Computed values

## Ag2 Li1 Mg3 Y3 (Amm2)
GGA-PBEsol results
ΔEf: -0.08 eV atom⁻¹

## Mo1 S6 W2, two-dimensional crystal, -0.5% in-plane biaxial strain
GGA-PBE results
strain energy per atom: 0.819 meV atom⁻¹
average in-plane stress σ2D (+ tensile, − compressive): -0.903 N/m

## H1 Na1 (Fm-3m), -1% (001) biaxial strain
GGA-PBE results
mass per unit volume: 1.428 g/cm3
average nearest-neighbor distance: 2.395 Å
smallest first-neighbour distance of sodium: 2.395 Å
longest Na–neighbour distance in the first coordination sphere: 2.433 Å
relative change in the (001) interplanar spacing: 0.594 %
measured: unstrained H1 Na1 (rock-salt, Fm-3m): density = 1.396 g/cm³

## B2SbP (P-4m2)
r²SCAN results
calculated direct gap Eg,dir: 0.802 eV

## Co2Ru3Al5 (Cmmm)
GGA-PBEsol results
volume: 12.5 Å^3/atom

## B4 Re1 Tc1 (C2/m), -1.5% (001) biaxial strain
GGA-PBEsol results
longest Re–neighbour distance in the first coordination sphere: 2.244 Å
relative change in the (001) interplanar spacing: 0.774 %

## GeSi4 (R3m), +2% uniaxial strain along [0001]
GFN1-xTB (tight binding) results
calculated direct gap Eg,dir: 0.992 eV

## Ba3 S5 Sn1 (I4/mcm), +1% (001) biaxial strain
PET-OMAD-S+D3(BJ) (machine-learned potential) results
strain energy per atom: 0.950 meV atom⁻¹
average in-plane stress (tensile positive): 0.550 GPa

## delafossite AuAlO2 (R-3m)
r²SCAN results
remark: doubtful: it includes the strain energy of another functional's geometry
ΔEf: -1.78 eV atom⁻¹

## Se1 Te3 Zn4 (P3m1)
RPBE results
remark: without LO-TO splitting
ω_max(Γ): 207 cm^-1

## Ge1 N2 Zr1 (P4/mmm)
MACE-MPA-0 (machine-learned potential) results
VRH shear modulus G: 48.85 GPa
VRH-averaged elastic modulus E: 132.3 GPa
second-order elastic constant C11: 302.8 GPa
second-order elastic constant C12: 95.81 GPa
second-order elastic constant C13: 86.12 GPa
second-order elastic constant C33: 232.5 GPa

## Mo1 Pt1 Si4 Ti2 (Pm), +2% (001) biaxial strain
r²SCAN results
lattice parameter along the a axis: 4.917 Å
b: 3.814 Å
c lattice constant: 6.309 Å
mass per unit volume: 7.045 g/cm3
average nearest-neighbor distance: 2.442 Å
smallest first-neighbour distance of molybdenum: 2.540 Å

## tetragonal GeO2
GGA-PBE results
B0: 204 GPa
measured: bulk modulus = 265 GPa (rutile)

## WC-type TaC (P-6m2)
optB88-vdW results
volume: 11.6 Å^3/atom
measured: TaC (Fm-3m): volume = 11.04 Å³/atom (diffraction)

## Co2 Mn1 (P-3m1), pressurized to 2.5 GPa
MEAM (force field) results
frequency of the lowest Γ-point optical mode (negative values denote imaginary frequencies): 110.3 cm^-1

## Mn1 P1 S3 (C2/m), uniaxially strained by +0.75% along [010]
rev-vdW-DF2 results
maximum atom-resolved spin moment: 4.160 μ_B
strain energy per atom: 0.269 meV atom⁻¹
uniaxial stress (tension positive): 0.653 GPa
measured: unstrained Mn1 P1 S3 (C2/m): ordered moment = 4.43 μB (for Mn, by neutron diffraction)

## zinc-blende WC
LDA results
mean density of states in a window of roughly ±0.2 eV centred on EF: 0.490 states/eV per atom
avg. Fermi velocity vF: 4.520 10⁵ m/s

## GeSb2Se4 (I-4m2), at 0.5 GPa
GGA-PBE results
volume: 26.8 Å^3/atom

## Al1 Ga1 N1 P1 (Cm), +1.6% (001) biaxial strain
r²SCAN results
volume: 15.4 Å^3/atom

## Mg5Hg3S4Se4 (R3m), +1.5% biaxial strain in the (0001) plane
PET-OMAD-S (machine-learned potential) results
volume: 25.7 Å^3/atom

## O3 Sr1 Ti1 (P4mm), pressurized to 5 GPa
r²SCANh results
calculated direct gap Eg,dir: 3.474 eV
measured: O3 Sr1 Ti1 (cubic perovskite, Pm-3m) at ambient pressure: smallest direct gap = 3.77 eV (single crystal, 300 K, spectroscopic ellipsometry)

## Cd1 Hg4 S5 (R3m)
BLYP results
volume: 28.7 Å^3/atom

## layered hexagonal AlN (P63/mmc)
PET-OMat-S (machine-learned potential) results
VRH shear modulus G: 119.2 GPa
VRH-averaged elastic modulus E: 298.3 GPa
E − EWZ: 114.8 meV atom⁻¹
isotropic Poisson ratio (VRH): 0.251
longitudinal wave velocity of the polycrystalline aggregate: 10.22 km s⁻¹
polycrystalline shear wave velocity: 5.897 km s⁻¹
measured: AlN (P63mc): shear modulus = 137 GPa (ceramic, 298 K, hot-pressed), Poisson's ratio = 0.24 (ceramic, 298 K, hot-pressed); AlN (hexagonal, P63mc): Young's modulus = 308 GPa (ceramic); AlN (wurtzite, P63mc): longitudinal speed of sound = 10127 m/s, transverse speed of sound = 6333 m/s

## In2 S1 Te2 (R3m)
PBE+D3(BJ) results
ΔEf: -0.34 eV atom⁻¹

## MgZnSc4O8 (F-43m), +1.2% uniaxial strain along [001]
r²SCAN results
volume: 12.0 Å^3/atom

## HfSSe (P3m1), +1% biaxial strain in the (0001) plane
LDA results
strain energy per atom: 2.117 meV atom⁻¹
average in-plane stress (tensile positive): 1.567 GPa

## H2 Mg2 O5 Si1 (Imm2)
MACE-MPA-0 (machine-learned potential) results
ΔEf: -2.42 eV atom⁻¹

## Nb1 Se2, two-dimensional crystal, uniaxial strain of +2.4% in the sheet plane, transverse to the shortest primitive vector
PET-MAD-S 1.6 (machine-learned potential) results
strain energy per atom: 3.374 meV atom⁻¹
in-plane uniaxial stress (+ tensile, − compressive): 1.253 N/m

## Au3 Pd2 Pt2 Rh1 (P2/m), -2% (001) biaxial strain
GGA-PBE results
remark: doubtful
net magnetization: 0.00 μB/atom

## Ge1 N2 O1 Si1 (P21)
optB88-vdW results
calculated bandgap: 3.72 eV

## As2 S1 Te2 (R3m), lattice parameters set to Sb2STe2 values
PBEsol+D3(BJ) results
average electron effective mass: 0.14 m₀

## Ge4 Ni1 Pt3 Ti4 (R3m), +1.5% (0001) biaxial strain
r²SCAN results
lattice parameter along the a axis: 4.216 Å
c lattice constant: 40.30 Å
mass per unit volume: 9.040 g/cm3
average nearest-neighbor distance: 2.525 Å
smallest first-neighbour distance of nickel: 2.404 Å
longest Ni–neighbour distance in the first coordination sphere: 2.543 Å